When C6H7N3O3 (P21/c) (-0.8% biaxial strain in the (001) plane) is calculated with optB88-vdW (remark: doubtful), the electron band mass is 4.03 m₀.

When tetragonal ZrFePd$_{2}$ (No. 139) is calculated with hybrid DFT (HSE06), the single-crystal elastic constant C13 is 126.2 GPa, the single-crystal elastic constant C33 is 250.3 GPa, the single-crystal elastic constant C44 is 77.31 GPa, the maximum local spin moment is 3.414 μ_B, the ν$_{VRH}$ is 0.328 and the longitudinal wave velocity of the polycrystalline aggregate is 4.945 km/s.

When VCoSi (Pnma) is calculated with MACE-MPA-0 (machine-learned potential), the average volume per atom is 12.1 Å³/atom. Experiment gives VCoSi (Pnma) a volume of 12.23 Å³/atom (293 K, diffraction).

We ran DFT (r2SCAN) on rhombohedral Co$_{3}$PtCu$_{3}$ (No. 160) (remark: doubtful: it includes the strain energy of another functional's geometry) and found that its formation energy is 0.12 eV/atom.

We ran DFT (r2SCAN) on AuSnCo6In4 (P3m1) and found that its average volume per atom is 16.4 Å³/atom.

When rhombohedral MgTi$_{3}$Ru$_{4}$ (No. 166) ((0001) plane strained biaxially by +1%) is calculated with DFT (PBEsol), the average volume per atom is 14.3 Å³/atom.

When orthorhombic C$_{4}$H$_{12}$Si (No. 62) (under 4 GPa pressure) is calculated with rMGGAC, the calculated band gap E$_{g}$ is 7.53 eV.

We ran DSH on KNaMnH6 (I-4m2) and found that its maximum local spin moment is 3.718 μ_B.

When triclinic C$_{27}$H$_{22}$N$_{2}$O (No. 2) (under 2 GPa pressure) is calculated with DD-r2SCANH, the calculated band gap E$_{g}$ is 3.26 eV.

We ran LAK on orthorhombic NbTaTi$_{2}$O$_{8}$ (No. 21) and found that its near-Fermi-level density of states (DOS, window half-width ≈ 0.4 eV) is 0.379 states/eV per atom, its degree of spin polarisation around E$_{F}$ is 84.71 % and its maximum local spin moment is 0.590 μ_B.

We ran DFT (r2SCAN) on trigonal Ti$_{2}$WMoCo$_{8}$ (No. 156) ([0001]–[1-100] shear strain: +5.4%) (remark: doubtful) and found that its net magnetization is 0.96 μ_B/atom.

We ran rVV10 on triclinic C$_{14}$H$_{8}$AuAs$_{6}$O$_{2}$ (No. 2) (under 3 GPa pressure) and found that its average volume per atom is 12.6 Å³/atom.

When cubic Sr$_{2}$FeWO$_{6}$ (No. 225) (magnetic ordering: ferromagnetic) is calculated with BEEF-vdW (remark: doubtful: the cell isn't fully relaxed), the net magnetization is 0.40 μ_B/atom.

When orthorhombic WMoRuCu (No. 25) (under 10 GPa pressure) is calculated with LDA+SOC, the calculated band gap E$_{g}$ is 0.00 eV.

We ran DFT (r2SCAN) on rhombohedral HgZn$_{3}$S$_{2}$Se$_{2}$ (No. 160) ((0001) plane strained biaxially by -1%) and found that its E$_{strained}$ − E$_{unstrained}$ is 1.827 meV per atom and its average in-plane normal stress (+ tensile, − compressive) is -1.229 GPa.

We ran hybrid DFT (HSE06) on face-centered cubic Ag ((111) plane strained biaxially by -0.75%) (remark: doubtful: the k-mesh, or the interpolation on it, may be too coarse) and found that its E$_{strained}$ − E$_{unstrained}$ is 0.056 meV per atom and its average in-plane normal stress (+ tensile, − compressive) is -0.453 GPa.

When ScInPbCl6 (P312) is calculated with DFT (r2SCAN), the single-crystal elastic constant C13 is 12.43 GPa, the single-crystal elastic constant C33 is 14.60 GPa, the single-crystal elastic constant C44 is 6.41 GPa, the ν$_{VRH}$ is 0.379, the longitudinal wave velocity of the polycrystalline aggregate is 2.638 km/s and the S-wave velocity of the polycrystalline material is 1.164 km/s.

We ran DFT (r2SCAN) on orthorhombic Sc$_{3}$Sb$_{2}$Se (No. 71) and found that its near-Fermi-level density of states (DOS, window half-width ≈ 0.2 eV) is 0.369 states/eV per atom, its Voigt–Reuss–Hill shear modulus is 46.26 GPa, its Young's modulus (Voigt–Reuss–Hill average) is 114.9 GPa, its ν$_{VRH}$ is 0.242, its longitudinal wave velocity of the polycrystalline aggregate is 5.054 km/s and its S-wave velocity of the polycrystalline material is 2.948 km/s.

When trigonal GeSi$_{5}$ (No. 164) (under uniaxial strain of +2% in the [0001] direction, other dimensions fixed) is calculated with GFN1-xTB (tight binding), the wavenumber of the lowest-lying optical phonon at the Brillouin zone centre (negative if imaginary) is 49.52 cm⁻¹.

When ZrIrSi (P-62m) is calculated with HISS+SOC, the calculated band gap E$_{g}$ is 0.00 eV. Measurements on ZrIrSi (C37 (Co2Si type), Pnma) find a band gap of 0 eV (a metal, no gap).

We ran DFT (PBEsol) on tetragonal ZnRuPd$_{6}$ (No. 123) and found that its average volume per atom is 14.3 Å³/atom.

We ran vdW-DF2 on tetragonal TiTa$_{4}$Re$_{5}$ (No. 123) (remark: doubtful: it includes the strain energy of another functional's geometry) and found that its formation energy is -0.39 eV/atom.

When MgMnAu2 (Fm-3m) is calculated with PBEsol+DMFT, the calculated band gap E$_{g}$ is 0.00 eV.

We ran DFT (r2SCAN) on orthorhombic In$_{2}$Ga$_{3}$As$_{2}$Bi$_{3}$ (No. 44) and found that its average volume per atom is 30.5 Å³/atom.

When monoclinic C$_{2}$H$_{12}$Ga$_{2}$N$_{2}$ (No. 14) (under 8 GPa pressure) is calculated with rVV10, the electron band mass is 1.22 m₀.

When cubic RhCoHgAl (No. 216) (in the RhCoZnAl lattice) is calculated with hybrid DFT (HSE06), the near-Fermi-level density of states (DOS, window half-width ≈ 0.2 eV) is 0.270 states/eV per atom and the maximum local spin moment is 0.009 μ_B.

We ran DFT (r2SCAN) on rhombohedral Al$_{5}$Sb$_{4}$As (No. 166) and found that its formation energy is -0.01 eV/atom.

When orthorhombic Ag$_{2}$InBi$_{3}$ (No. 38) is calculated with PET-OMat-S (machine-learned potential) (remark: doubtful: it relaxed to a cell whose proportions differ from the given one's by over 8%; without LO-TO splitting), the maximum zone-center phonon frequency (no LO-TO splitting) is 130 cm⁻¹.

When NaAg3HfO4 (P-43m) is calculated with MACE-MPA-0 (machine-learned potential) (remark: without LO-TO splitting), the maximum zone-center phonon frequency (no LO-TO splitting) is 589 cm⁻¹.

When beta-TeO$_{3}$ (uniaxial strain ε = -1.6% along [0001]) is calculated with HSE06+BSE, the binding energy of the first direct exciton is 0.377 eV and the n(589 nm) with excitonic effects is 2.187.

When orthorhombic Ta$_{4}$VPd (No. 38) (uniaxial strain ε = +1% along [100]) is calculated with SOGGA, the average volume per atom is 16.3 Å³/atom.

When Mg2Hg2SSe3 (P3m1) (on the lattice of Mg2Cd2SSe3) is calculated with DFT (r2SCAN), the Voigt–Reuss–Hill shear modulus is 14.95 GPa, the Young's modulus (Voigt–Reuss–Hill average) is 41.14 GPa, the single-crystal elastic constant C11 is 76.68 GPa, the single-crystal elastic constant C12 is 48.13 GPa and the single-crystal elastic constant C13 is 40.24 GPa.